Simulation summary

DFT (PBEsol) gives MoRhNi2 (space group P4/mmm) a B0 of 266 GPa.
r2SCAN meta-GGA predicts that LiAl2IO6 (space group R3, rhombohedral) (on the lattice of LiNi2IO6) has a computed E_gap of 3.35 eV.
r2SCAN+rVV10 predicts that CsLuCl2Br2 (space group R3m) (at 1 GPa) (remark: doubtful) has an effective mass of electrons of 1.64 m_e.
SG4 predicts that ZnAl4As4S (space group R3m, rhombohedral) has a lowest zone-centre optic mode frequency (negative when imaginary) of 48.34 cm-1.
HSE06+D3(BJ) gives Hf2VS6 (space group R-3) (+3% biaxial strain in the (0001) plane) (remark: doubtful: the run may have ended in a false, metastable or unconverged electronic or spin state) a net magnetization of 0.13 μ_B/atom.
r2SCAN+D3(BJ) gives PdAgBr6 (space group C2/m, monoclinic) a volume per atom of 28.5 Å3/atom.
DFT (PBEsol) gives ScNiCr2O6 (space group R3, rhombohedral) (-2.4% uniaxial strain along [11-20]) a net magnetization of 0.30 μ_B/atom.
rVV10 predicts that C52H32N6 (space group P-1) (at 0.5 GPa) (remark: doubtful: the cell isn't fully relaxed) has a volume per atom of 9.8 Å3/atom. Measurements on C52H32N6 (P-1) at ambient pressure find a volume of 10.63 Å³/atom (295 K, diffraction).